DFT results

MgFeO2 [R-3m, no. 166], biaxially strained by +0.8% in the (0001) plane by GGA-PBEsol => average volume per atom 10 Å^3/atom
MgZnZr4O10 [Amm2, no. 38] by SevenNet-0 (machine-learned potential) => bulk modulus K 141 GPa
CuAg7O4 [R-3m, no. 166], biaxially strained by -1% in the (10-10) plane by GGA-PBE => E(ε) − E(0) 0.164 meV atom⁻¹, average of the two in-plane principal stresses (tension taken as positive) -0.128 GPa
CsF, sheet, on the lattice of TlF by r²SCAN (remark: doubtful) => me* 0.96 m_e
Al2PAs [P3m1, no. 156] by GGA-PBE (remark: without LO-TO splitting) => ω_max(Γ) 428 1/cm
CuPt-ordered In2SbAs, biaxially strained by +2.4% in the (0001) plane, cell otherwise fixed by PET-OMat-S (machine-learned potential) => E(ε) − E(0) 11.75 meV atom⁻¹, average of the two in-plane principal stresses (tension taken as positive) 2.190 GPa
KBiTi2O6 [Fm-3m, no. 225], P = 4 GPa by r²SCAN => lattice constant a 7.732 angstrom, density 6.320 g/cm3, nearest-neighbor distance averaged over all atoms 2.093 angstrom, d_min(K–first shell) 2.734 angstrom, maximum distance from K to its first-shell neighbors 2.734 angstrom, change in cell volume -1.952 %; vs expt.: K0.5Bi0.5TiO3 (alloy, tetragonal, P4mm) at ambient pressure: density 5.77 g/cm³ (ceramic, 298 K, X-ray density, powder XRD Rietveld)
SrSnS2 [P21/c, no. 14] by r2SCAN+D3(BJ)-ATM => me* 0.38 m_e
InGaAl2P4 [Pm, no. 6] by PBE0@PBE => calculated minimum direct band gap 2.858 eV
BN [F-43m], at 1.5 GPa by r²SCAN => average volume per atom 6 Å^3/atom; vs expt.: BN (F-43m) at ambient pressure: volume 5.91 Å³/atom (diffraction)
ZrSbS2 [Pmm2, no. 25] by GGA-PBE (remark: without LO-TO splitting) => ω_max(Γ) 331 1/cm
CsK2 [P63/mmc, no. 194] by DFT-LDA => lattice constant a 8.468 angstrom, lattice parameter c 14.26 angstrom, density 1.583 g/cm3, nearest-neighbor distance averaged over all atoms 4.463 angstrom, d_min(Cs–first shell) 4.971 angstrom, maximum distance from Cs to its first-shell neighbors 5.334 angstrom
AuAg2Sn3 [Fmm2, no. 42] by GGA-PBEsol => maximum distance from Au to its first-shell neighbors 2.914 angstrom
MgIn2HfO6 [P-6m2, no. 187] by MACE-MPA-0 (machine-learned potential) => softest optical mode frequency at q = 0 (negative if unstable) -74.32 1/cm
InAg3O2 [Pmma, no. 51] by revPBE => heat of formation -0.2 eV per atom
Co3Pd2Ni2 [R3m, no. 160], biaxially strained by +1.6% in the (0001) plane by r²SCAN => total magnetic moment per atom 1.2 μ_B/atom
YHfFe4 [F-43m, no. 216], FM by GGA-PBEsol => average volume per atom 14 Å^3/atom
CdZn3S3Te [P3m1] by GGA-PBEsol => average volume per atom 23 Å^3/atom
TiVS2Se2, 2D sheet by GGA-PBEsol => mean density of states in a window of roughly ±0.2 eV centred on EF 0.573 states/eV per atom, spin polarization near EF 11.85 %
Al8C3Ge3 [C2/m, no. 12], lattice parameters set to Al8C3Si3 values by GGA-PBEsol => mean density of states in a window of roughly ±0.4 eV centred on EF 0.231 states/eV per atom
Lu2CuGa8 [P4/mmm] by PET-OMat-S (machine-learned potential) => single-crystal elastic constant C44 35.12 GPa, Poisson's ratio from the Hill-averaged bulk and shear moduli 0.300, aggregate compressional wave velocity VP 3.796 km s⁻¹, transverse acoustic velocity vT in polycrystalline form 2.030 km s⁻¹, θD from the mean sound velocity 256.0 K
La2PbHfO6 [R-3, no. 148] by GGA-PBEsol => bulk modulus K 98 GPa
GaTe, 2D sheet, +0.75% equibiaxial in-plane strain by rev-vdW-DF2 => calculated electronic band gap 1.3 eV
Al4PN2Sb [Pmm2, no. 25] by GGA-PBE => mean density of states in a window of roughly ±0.2 eV centred on EF 0.134 states/eV per atom
W4SSe7 [P3m1, no. 156] by r²SCAN (remark: doubtful: it includes the strain energy of another functional's geometry) => heat of formation -0.6 eV per atom
CoNiSi [F-43m, no. 216] by GGA-PBEsol => heat of formation -0.1 eV per atom
ZnZrO2Br2 [P4mm] by PBE+D3(BJ) => average volume per atom 18 Å^3/atom
YMn2Ge2C [P4/mmm] by GGA-PBE => total magnetic moment per atom 0.2 μ_B/atom
SiGe2N4 [P21/m], +6.75% shear strain between [001] and [010] by HSE06@PBE => calculated minimum direct band gap 4.269 eV
Ni2ReSn [Fm-3m, no. 225] by GGA-PBEsol => softest optical mode frequency at q = 0 (negative if unstable) 128.0 1/cm
Rb2Ge2H5Br [P4/mmm, no. 123] by GGA-PBE => average volume per atom 19 Å^3/atom
HfZrGe2O8 [C222, no. 21] by GGA-PBE (remark: without LO-TO splitting) => ω_max(Γ) 814 1/cm